1. marcasite-type FeSe2 (No. 58): GGA-PBEsol cell volume per atom 16 Å^3/atom [experimental value: volume 16.51 Å³/atom (148 K, diffraction)]
2. Al (No. 139): LDA cell volume per atom 16 Å^3/atom [experimental value: Al (Fm-3m): volume 16.41 Å³/atom (diffraction)]
3. ZnS (No. 194): PET-OMAD-S (machine-learned potential) cell volume per atom 16 Å^3/atom [experimental value: ZnS (10-layer polytype, P63mc): volume 19.76 Å³/atom (diffraction)]
4. HfRhCoAl (No. 99): GGA-PBE cell volume per atom 15 Å^3/atom
5. wurtzite AlN, at 4.5 GPa: MEAM (force field) cell volume per atom 10 Å^3/atom [experimental value: AlN (P63mc) at ambient pressure: volume 10.43 Å³/atom (diffraction)]
6. wurtzite ZnO, at 4 GPa: PET-OMAD-S (machine-learned potential) cell volume per atom 12 Å^3/atom [experimental value: ZnO (P63mc) at ambient pressure: volume 11.90 Å³/atom (293 K, diffraction)]
7. RbKF2 (No. 123): rSCAN cell volume per atom 20 Å^3/atom
8. TaVW2 (No. 123): vdW-DF-cx cell volume per atom 16 Å^3/atom